Calculated properties

Q: What does DFT (PBEsol) give for tetragonal SiC (No. 136)?
A: The volume is 10.9 Å^3/atom.
When SiC (24-layer polytype, R3m) is measured, the volume is 10.37 Å³/atom (diffraction).

Q: What does DFT (PBEsol) give for orthorhombic ordered In0.5Al0.5P0.5Sb0.5 (No. 26)?
A: The volume is 26.8 Å^3/atom.